First-principles data

compound  symmetry  case  observed  theory  result
LiSmSn2  Cmcm  -  -  the learned potential PET-OMat (at r2SCAN's structures)  MLIP formation energy -0.548 eV/atom; MLIP energy relative to the mixture or to the other trial 55 meV atom⁻¹; MLIP pressure at the DFT cell 0.5 GPa
lutetium nickel tantalum oxide (Lu3Ni2TaO9)  Cc, no. 9  -  -  r2SCAN+U  magnetization M 0.00 μB/atom
ordered Ba0.25Sr0.75CoO3  Pmm2, no. 25  -  -  r2SCAN+U  enthalpy of formation -1.93 eV/atom
Sr3CrO5  P4/mmm  -  -  r2SCAN+U  enthalpy of formation -2.85 eV/atom
intermetallic Au3In3Sn4Bi2  P3m1, no. 156  -  -  r²SCAN  B_0 63 GPa
Na3Mn2FeSb3  Cmme  -  -  r²SCAN  maximum magnetic moment on an individual atom 4.22 Bohr magnetons; saturation magnetisation μ_0M_s 0.00 T; E(lowest non-FM order) − E(FM) -184.7 meV per magnetic atom
KAlICl3  P212121, no. 19  -  -  r²SCAN  enthalpy of formation -1.80 eV/atom
rubidium cobalt fluoride (RbCo2F7)  I41/amd, no. 141  -  -  r2SCAN+U  maximum magnetic moment on an individual atom 3.03 Bohr magnetons; saturation magnetisation μ_0M_s 0.00 T; E(lowest non-FM order) − E(FM) -31.4 meV per magnetic atom
sodium niobium nitride (NaNbN2)  P63/mmc, no. 194  -  -  derived from the RPA on formation and cohesion (on PBEsol's orbitals)  E_form(RPA) normalised by the number of N atoms -1.60 eV
CdI2-type manganese(IV) oxide  -  -  -  r2SCAN+rVV10  energy gain ΔE of the spin-spiral (SS) state vs. the lowest collinear state 0.8 meV per magnetic atom; magnitude of the spin-spiral wave vector q 256 ° per nm; spin-spiral wavelength λ 14 Å; deviation from collinearity of the nearest mutually rotated spins in the spin spiral 73 degrees
CsH (caesium hydride)  P63/mmc, no. 194  -  CsH (Fm-3m): volume = 32.40 Å³/atom (diffraction)  r2SCAN+rVV10  atomic volume 37.8 Å^3/atom
Li5MgPbBi  R3m  -  -  HSE  magnetization M 0.00 μB/atom
Eu2IF3  P-3m1, no. 164  -  -  r2SCAN+rVV10  D_calc 6.97 g/cm³; decomposition energy ΔE_d (compound minus competing phases) 23 meV atom⁻¹; cohesive energy per atom 5.07 eV/atom
rubidium manganese arsenide (RbMn4As3)  P4/mmm, no. 123  -  -  GGA-PBE  enthalpy of formation -0.23 eV/atom
V2O5 (divanadium pentoxide)  Cc, no. 9  -  V2O5 (Pmmn): formation enthalpy = -373 kcal/mol (298 K)  r2SCAN+U  enthalpy of formation -2.28 eV/atom
HBrO3  Cc  -  -  r2SCAN+D4  enthalpy of formation -0.10 eV/atom
TaSiCl8  Pm  -  -  r2SCAN+rVV10  magnetization M 0.00 μB/atom
P2O2F4  P-1  -  -  r2SCAN+D4  calculated VBM–CBM gap 5.76 eV
Ni9Se2S6  I4/mmm, no. 139  -  -  GGA-PBE  atomic volume 15.5 Å^3/atom
CoPd2Te2  R-3m  -  -  r²SCAN  enthalpy of formation -0.15 eV/atom
LiNbO3-type magnesium metastannate  -  -  -  vdW-DF-cx  calculated E_g^dir 2.55 eV
Hg2WO4  C2/c  -  -  r2SCAN+D4  magnetization M 0.00 μB/atom
NiV2O6 (nickel(II) metavanadate)  C2/m, no. 12  -  -  r2SCAN+U  D_calc 4.29 g/cm³
CrMoH2Cl4  P4/m, no. 83  -  -  GGA-PBE  magnetization μ_0M (PBE) 0.00 T
RbOsCl6  C2/c  -  -  r2SCAN+rVV10  magnetization M 0.00 μB/atom
Cu2MgSiTe4  P-42m  -  -  HSEsol  magnetization M 0.00 μB/atom
sodium copper titanium sulfide (NaCuTiS3)  Pnma, no. 62  -  -  r²SCAN  magnetization M 0.00 μB/atom
AgMn(SO4)2  P-1, no. 2  -  -  r2SCAN+U  maximum magnetic moment on an individual atom 3.44 Bohr magnetons; saturation magnetisation μ_0M_s 0.31 T; E(lowest non-FM order) − E(FM) 0.0 meV per magnetic atom
orthorhombic lanthanum vanadium trioxide  -  kelvin: 600  LaVO3 (Pnma): optical gap = 1.0 eV (indirect absorption edge, approximate)  PBEsol+DMFT on the frontier bands at 600 K, paramagnetic  paramagnetic bandgap E_g from DMFT in the frontier-band subspace 0.90 eV; long-lived local moment from DMFT on the frontier bands 2 Bohr magnetons; z component of the instantaneous local moment in frontier-band DMFT 1.98 Bohr magnetons
mercury platinum oxide (HgPtO2)  C2/m, no. 12  -  -  r2SCAN+rVV10  D_calc 12.17 g/cm³; decomposition energy ΔE_d (compound minus competing phases) 154 meV atom⁻¹; cohesive energy per atom 3.55 eV/atom
(As4S4)(SI2)  P1  -  -  r2SCAN+D4  D_calc 3.45 g/cm³; decomposition energy ΔE_d (compound minus competing phases) 133 meV atom⁻¹
rubidium lithium aluminum fluoride (Rb2LiAlF6)  P-3m1, no. 164  -  -  r2SCAN0  atomic volume 14.4 Å^3/atom